Calculated properties

compound, space group, system, experiment, functional, remark, result
ZnSO4, Pnma, -1% biaxial strain in the (100) plane, unstrained ZnSO4 (Pnma): volume = 11.55 Å³/atom (diffraction), PET-MAD-S 1.6 (machine-learned potential), -, volume 11.3 Å³ per atom
monoclinic PtVGeSi, Pm, "+3% biaxial strain in (001), no Poisson relaxation", -, PET-OMat-S (machine-learned potential), -, "energy relative to the unstrained cell 25.34 meV/atom; mean in-plane stress, positive in tension 8.129 GPa"
CaF2, Pnma, -, CaF2 (Fm-3m): smallest direct gap = 12.1 eV (far-UV reflectance), r2SCAN meta-GGA, -, calculated smallest direct gap 8.668 eV
Nb4MnC2S4, P2/m, +2% uniaxial strain along [100], -, DFT (PBEsol), -, lattice constant a 5.759 Å; lattice constant b 3.247 Å; lattice constant c 8.465 Å; density 6.234 g/cm³; mean distance to the nearest neighbour 2.246 Å; shortest distance from C to its first shell of neighbours 2.186 Å
BiTeI, -, free-standing 2D crystal, -, DFT (PBEsol), doubtful, electron affinity 4.38 eV
monoclinic WGeSi, Cm, "+2% biaxial strain in (001), no Poisson relaxation", -, DFT (PBE), -, "density of states within about 0.2 eV of the Fermi level 0.205 states/eV per atom; energy relative to the unstrained cell 16.65 meV/atom; mean in-plane stress, positive in tension 8.763 GPa"
KScHf2O6, Amm2, -, -, PBE+U, doubtful, mean electron mass 2.05 electron masses
alpha-Ge₃N₄, -, -, -, PBE+D3, doubtful, hole mass (harmonic mean over directions) 1.367 m_e
trigonal CoAuAl₃, P3m1, -, -, DFT-LDA, -, lattice constant a 4.092 Å; lattice constant c 5.076 Å; density 7.600 g/cm³; mean distance to the nearest neighbour 2.446 Å
zinc-blende ZnS, F-43m, +2.4% uniaxial strain along [111], -, PET-OMat-S (machine-learned potential), -, "energy relative to the unstrained cell 4.123 meV/atom; uniaxial stress, positive in tension 2.752 GPa"
orthorhombic TiSi₂O₆, C222, -, -, DFT (PBE), -, calculated band gap 4.11 eV
monoclinic HfZr₂GeO₈, Pm, -, -, HSE06 hybrid DFT, -, calculated smallest direct gap 5.738 eV
monoclinic MnZnS₂, Cm, (001) in-plane biaxial strain of -0.5%, -, RPBE, -, net moment 0.00 μB per atom
hexagonal ZrCo₃P₂, P6/mmm, -, -, DFT (PBE), -, volume 12.5 Å³ per atom
orthorhombic VPtNi, Pmmm, (001) in-plane biaxial strain of -1.5%, -, MACE-MPA-0 (machine-learned potential), -, "energy relative to the unstrained cell 8.865 meV/atom; mean in-plane stress, positive in tension -7.279 GPa"
omega-Zr, -, -, Zr (Im-3m): volume = 23.72 Å³/atom (diffraction), DFT (PBE), -, volume 23.1 Å³ per atom
monoclinic Zn₂GaSc₃O₈, Cm, -, -, SevenNet-l3i5 (machine-learned potential), -, shear modulus (Hill average) 58.25 GPa; Young's modulus (Hill average) 155.1 GPa; Poisson's ratio (Hill average) 0.331; longitudinal speed of sound in a polycrystal 7.135 km/s; transverse speed of sound in a polycrystal 3.585 km/s; elastic Debye temperature 521.0 K
Cu2ZnSnS4, I-42m, +0.8% uniaxial strain along [001], "unstrained Cu2ZnSnS4 (I-42m): a = 5.433, c = 10.837 Å (powder X-ray diffraction); unstrained Cu2ZnSnS4 (kesterite, I-42m): density = 4.54 g/cm³ (powder, measured density, not X-ray, direct density measurement)", r2SCAN meta-GGA, -, lattice constant a 5.386 Å; lattice constant c 10.94 Å; density 4.598 g/cm³; mean distance to the nearest neighbour 2.322 Å; shortest distance from S to its first shell of neighbours 2.298 Å; longest distance from S to its first shell of neighbours 2.439 Å
tetragonal CsCeO₂, P4/mmm, -1% axial strain in the [001] direction, -, DFT-LDA, -, lattice constant a 4.383 Å; lattice constant c 4.388 Å; density 6.008 g/cm³; mean distance to the nearest neighbour 2.419 Å; shortest distance from Ce to its first shell of neighbours 2.191 Å; longest distance from Ce to its first shell of neighbours 2.191 Å
Ti5ZrN6, P-3m1, -, -, PET-OMat-S (machine-learned potential), -, lowest optical phonon at the zone centre (negative if imaginary) 103.8 cm⁻¹
monoclinic Ir₂Ni₂SiGe₃, Pm, P = 4 GPa, -, PET-OMat-S (machine-learned potential), -, volume 14.1 Å³ per atom
GeSiO4, I-4m2, on the lattice of SnSiO4, -, DFT (PBEsol), -, mean distance to the nearest neighbour 1.876 Å; mean distance from the Ge site to its 6 nearest neighbours 1.963 Å
BiIn₃Se₃Te₃, -, free-standing 2D crystal, -, WC, doubtful, electron affinity 5.30 eV
monoclinic Ga₂PAs, Pm, -, -, DFT (PBEsol), -, lowest optical phonon at the zone centre (negative if imaginary) 57.92 cm⁻¹
BiSb₅Te₉, -, "free-standing 2D crystal, uniaxially strained in-plane by +2%, normal to a shortest lattice vector", -, DFT (PBE), -, ionization potential 5.11 eV
trigonal Sn₄Ge₇Si, P3m1, -, -, PET-OMAD-S (machine-learned potential), -, bulk modulus 54 GPa
cubic TiRuTe, F4̄3m, -, -, GW (G0W0@PBE), -, calculated band gap 1.15 eV
trigonal YScAlN₃, P3m1, -, -, PET-OMAD-S (machine-learned potential), -, shear modulus (Hill average) 116.8 GPa; Young's modulus (Hill average) 292.4 GPa; elastic constant C11 360.8 GPa; elastic constant C12 129.8 GPa; elastic constant C13 92.62 GPa; elastic constant C33 416.0 GPa
orthorhombic Rb₃GdB₂O₆, Pnnm, -, -, PBE+U, -, lattice constant a 7.217 Å; lattice constant b 9.607 Å; lattice constant c 5.719 Å
orthorhombic In₂GaNAs₂, Imm2, -, -, DFT (PBEsol), doubtful: it includes the strain energy of another functional's geometry, energy of formation -0.04 eV per atom
orthorhombic MoPtNiAl₃, Amm2, -1.2% axial strain in the [100] direction, -, r2SCAN meta-GGA, -, lattice constant a 3.438 Å; lattice constant b 3.931 Å; lattice constant c 12.23 Å; density 8.655 g/cm³; mean distance to the nearest neighbour 2.596 Å; shortest distance from Mo to its first shell of neighbours 2.611 Å
orthorhombic AgLiTa₂S₆, Cmmm, -, -, MACE-MPA-0 (machine-learned potential), -, lowest optical phonon at the zone centre (negative if imaginary) -169.0 cm⁻¹